According to r2SCAN meta-GGA, YbSnGe (space group Cmcm) has a volume per atom of 23.9 Å³/atom.
Measurements on GeS2 (I-42d) find a volume of 22.88 Å³/atom (diffraction). According to r2SCAN meta-GGA, GeS2 (space group Cmc2_1) has a volume per atom of 24.3 Å³/atom.